How well do first-principles methods describe BaMnGe (P4/nmm)?

### Lattice constant a
| source | value | notes |
|---|---|---|
| expt. | 4.521 Å | diffraction |
| expt. | 4.507 Å | powder, neutron diffraction at low temperature |
| PBEsol | 4.005 Å | calculated |
| r2SCAN | 4.373 Å | calculated |
| LDA | 3.946 Å | calculated |
| PBE | 4.329 Å | calculated |

### Lattice constant c
| source | value | notes |
|---|---|---|
| expt. | 7.906 Å | diffraction |
| expt. | 7.893 Å | powder, neutron diffraction at low temperature |
| expt. | 7.92 Å | diffraction |
| PBEsol | 10.13 Å | calculated |
| LDA | 9.985 Å | calculated |
| PBE | 9.468 Å | calculated |

### Volume
| source | value | notes |
|---|---|---|
| expt. | 26.73 Å³/atom | diffraction |
| expt. | 26.93 Å³/atom | diffraction |
| r2SCAN | 26.93 Å³/atom | calculated |
| r2SCAN+rVV10 | 26.21 Å³/atom | calculated |
| CHGNet 0.3.0 (machine-learned potential) | 30.54 Å³/atom | calculated |
| PBE | 29.58 Å³/atom | calculated |
| PET-OMat-S (machine-learned potential) | 29.87 Å³/atom | calculated |
| PBEsol | 27.07 Å³/atom | calculated |
| WC | 27.2 Å³/atom | calculated |